DFT (PBEsol) predicts that NaCl-type DyAs has a volume of 23.5 A^3/atom. In experiments on it, the volume is 24.14 Å³/atom (diffraction).
HSE06, corrected for spin-orbit coupling gives francisite (BiCu3O2(SeO3)2Cl) a formation energy per atom of -0.85 eV per atom.
B3LYP gives BaIn2O4 [#14] a theoretical minimum direct band gap of 2.95 eV. Experimentally, it has a band gap of 2.8 eV (monoclinic, powder, diffuse reflectance).
rev-vdW-DF2 predicts that chalcopyrite CdSiAs2 [#122] has a formation energy per atom of -0.11 eV per atom. Experimentally, CdSiAs2 (I-42d) has a formation enthalpy of -74.5 kJ/mol.
HSE06+D3 gives Be [#194] an elastic stiffness coefficient c33 of 445 GPa, an elastic stiffness coefficient c44 of 199 GPa and an elastic stiffness coefficient c66 of 159 GPa. Experiment gives it a C33 of 342 GPa (single crystal), a C44 of 163 GPa (hexagonal, single crystal, 298 K, adiabatic) and a C66 of 135.3 GPa (hexagonal).
vdW-DF-cx gives K3Cr2P3S12 [P21/c] (remark: it relaxed far from the starting structure; in its own antiferromagnetic order) a magnetic moment per atom of 0.00 μB per atom.
HSE06 hybrid DFT predicts that K2S [#225] has a theoretical band-gap energy of 3.30 eV.
HSE06+D3 gives KOs2O6 [#227] a volume of 14.0 A^3/atom. As measured, it has a volume of 14.25 Å³/atom (diffraction).
HSEsol predicts that Pr2Te4O11 [#15] has a formation energy per atom of -1.88 eV per atom.
B3LYP predicts that Bi2Mo2O9 [#14] (remark: of the electrons alone, at long wavelengths) has an optical refractive index of 2.09 and a linear birefringence of 0.0258.
LAK predicts that Ba3InS4Cl [#140] has an a of 8.489 Å and a length of lattice vector c of 14.640 Å. In experiments on Ba3InS4Cl (I4/mcm), a = 8.361, c = 14.381 Å (296 K, diffraction).
BEEF-vdW gives C15 YFe2 [Fd-3m] a magnetic moment per atom of 1.18 μB per atom. As measured, it has a saturation moment per atom of 0.967 μB (0 K).
HSEsol gives L12 LiAl3 a formation energy per atom of -0.10 eV per atom.
r2SCAN+D3 predicts that CdCl2-type MnCl2 (remark: D3 may have made this false) has an a of 3.661 Å and a length of lattice vector c of 17.465 Å. Experiment gives it a = 3.711 Å (hexagonal).
B3LYP predicts that Ba4Ge3S9Cl2 [#173] has an a of 10.159 Å and a length of lattice vector c of 12.355 Å. When Ba4Ge3S9Cl2 (P63) is measured, a = 9.82, c = 12.054 Å (hexagonal).
revTPSS gives CsDyCdSe3 [#63] a formation energy per atom of -1.43 eV per atom.
revPBE gives stibnite Sb2S3 (remark: it relaxed far from the starting structure) an electronic part of the relative permittivity (εel) of 7.00. Experiment gives it an electronic permittivity of 7.2 (orthorhombic, in the basal plane).
MS2 gives tetragonal FeSe a longitudinal sound speed of 2.57 km s⁻¹, a shear wave velocity of 1.61 km s⁻¹ and a characteristic Debye temperature Θ of 159 K. Measurements on FeSe (P4/nmm) find a Debye temperature of 223 K (in the orthorhombic phase below about 90 K, from the low-temperature heat capacity, on a single crystal).
DFT (PBE) gives fluorite-type SrCl2 [#225] an a of 7.041 Å. As measured, it has a = 6.977 Å (fluorite type).
rev-vdW-DF2 gives Cr2GaC [P63/mmc] a K0 of 177 GPa. When it is measured, the bulk modulus is 188 GPa (MAX phase).
r2SCAN+rVV10 gives Ni3TeO6 [R3] a formation energy per atom of -1.23 eV per atom. Experiment gives it a formation enthalpy of -1265 kJ/mol (powder, 298 K, transpiration vapour pressure).
revPBE predicts that monoclinic Cu6Sn5 has an elastic stiffness coefficient c33 of 116 GPa, an elastic stiffness coefficient c44 of 27.6 GPa and an elastic stiffness coefficient c66 of 32.3 GPa.
vdW-DF3-opt2 gives NbFeSb [#216] an a of 5.922 Å. Experimentally, NbFeSb (F-43m) has a = 5.95 Å (half-Heusler).
HSEsol gives CdCr2Se4 spinel an electronic part of the relative permittivity (εel) of 8.95. In experiments on it, the electronic permittivity is 9 (spinel, 79 K).